We ran DFT (LDA) on the (100) facet of Na₄ZrCO₆ in C2 (film thickness 9.3 Å) and found that its ionization potential is 4.68 eV.
We ran DFT (LDA) on the (001) facet of CdSbS₂Cl in Pnma (film thickness 6.4 Å) and found that its ionization potential is 5.54 eV.
We ran PBE+D3(BJ) on the (10-10) surface of InGaAl2O6 in P-3m1 (8.2 Å film) and found that its ionization potential is 6.16 eV.
When an ultrathin sheet of SnGeSeTe in Pm (2 monolayers) is calculated with rev-vdW-DF2 (remark: doubtful), the ionization potential is 3.75 eV.
When the (101̄1) facet of CaCd₂Sb₂ in P3̄m1 (film thickness 14.2 Å) is calculated with HSE06@PBE, the ionization potential is 4.60 eV.
We ran DFT-PBE on an ultrathin sheet of TlGaSSe (remark: doubtful) and found that its ionization potential is 5.34 eV.
When the (110) facet of Si₂CGe in Pmc2₁ (film thickness 9.0 Å) is calculated with PBE+D3, the ionization potential is 4.89 eV.
We ran DFT-PBEsol on the (112̄0) facet of Cd₅S₃SeTe in R3m (film thickness 4.2 Å) and found that its ionization potential is 5.77 eV.
We ran PBE+D3(BJ) on an ultrathin sheet of gamma-gallium selenide in R3m (2 monolayers) and found that its ionization potential is 5.44 eV. Measurements on GaSe (phase not stated) find an ionisation energy of 5.4 eV.
When the (112̄0) facet of PbSnSSe in R3m (film thickness 4.3 Å) is calculated with DFT-r2SCAN, the ionization potential is 4.90 eV.
When the (112̄0) facet of ordered In₀.₂Al₀.₈Sb in R3m (film thickness 8.8 Å) is calculated with DFT (LDA), the ionization potential is 4.99 eV.
We ran RPBE on the (110) facet of zinc oxide in F4̄3m (film thickness 9.8 Å) and found that its ionization potential is 5.80 eV. Measurements on ZnO (P63mc) find an ionisation energy of 7.82 eV (photoemission threshold).
When the (112̄0) facet of In₃P₂As in P3m1 (film thickness 4.2 Å) is calculated with HSE06@PBE, the ionization potential is 5.67 eV.
When the (111) facet of vacancy-ordered double perovskite cesium hexachlorostannate (film thickness 17.9 Å) is calculated with DFT-PBEsol, the ionization potential is 6.82 eV.
We ran DFT-PBEsol on the (110) facet of cubic gallium arsenide (film thickness 6.0 Å) and found that its ionization potential is 5.03 eV. When it is measured, the ionisation energy is 5.47 eV ((110) face).
We ran HSE06@PBE on the (010) facet of alpha-tin monosulfide in Pnma (film thickness 6.0 Å) and found that its ionization potential is 5.53 eV. Measurements on SnS (Pnma) find an ionisation energy of 4.71 eV (single crystal, 300 K, XPS).
When an ultrathin sheet of Cr₂Si₂TeS₅ is calculated with rSCAN (remark: not the ground state; doubtful), the ionization potential is 5.76 eV.
When the (010) surface of SnSi5 in Imm2 (17.8 Å film, hydrogen-capped) is calculated with DFT (LDA), the ionization potential is 4.38 eV.
When the (110) surface of Si in Ia-3 (9.4 Å film, hydrogen-capped) is calculated with DFT-PBEsol, the ionization potential is 4.49 eV.
When a sheet of MgAl2H8 is calculated with PBE+D3(BJ), the ionization potential is 7.82 eV.
When the (100) facet of chalcostibite copper antimony disulfide in Pnma (film thickness 6.0 Å) is calculated with DFT-PBEsol, the ionization potential is 5.01 eV. Measurements on CuSbS2 (Pnma) find an ionisation energy of 4.98 eV (surface cleaned in vacuo, no thermal treatment, Sb- and S-rich surface, XPS).
When the (110) facet of magnesium oxide in Fm3̄m (film thickness 10.5 Å) is calculated with DFT-PBE, the ionization potential is 4.65 eV. As measured, MgO (Fm-3m) has an ionisation energy of 6.7 eV (MIES).
We ran DFT (LDA) on the (001) facet of NaCl-type magnesium selenide (film thickness 13.6 Å) and found that its ionization potential is 5.45 eV.
When the (101̄0) facet of 2H-silicon carbide (13.4 Å slab, dangling bonds saturated with H) is calculated with r²SCAN+rVV10, the ionization potential is 5.14 eV.
We ran optB88-vdW on the (112̄0) facet of B₂NP in P3m1 (film thickness 5.8 Å) and found that its ionization potential is 5.49 eV.
When an ultrathin sheet of Ge₂PBr is calculated with DFT-PBE, the ionization potential is 5.13 eV.
When the (010) surface of ScTaO4 in P-1 (5.1 Å film) is calculated with DFT-r2SCAN, the ionization potential is 4.03 eV.
When the (112̄0) facet of PbCdTe₂ in R3̄m (film thickness 4.4 Å) is calculated with DFT-PBE, the ionization potential is 4.88 eV.
We ran DFT-PBE on a (110) film of ZnSnSb2 (about 9 Å thick, with As for the outermost Sb) and found that its ionization potential is 4.59 eV.
When a sheet of Bi2SeTe2 in R3m (2 layers) is calculated with rev-vdW-DF2 (remark: doubtful), the ionization potential is 5.87 eV.
When the (010) facet of ordered Mg₀.₂₅Zn₀.₇₅O in Cm (film thickness 6.6 Å) is calculated with DFT-PBE, the ionization potential is 5.92 eV.
We ran PBEsol+D3 on the (010) facet of orthorhombic barium chloride (film thickness 9.4 Å) and found that its ionization potential is 6.82 eV.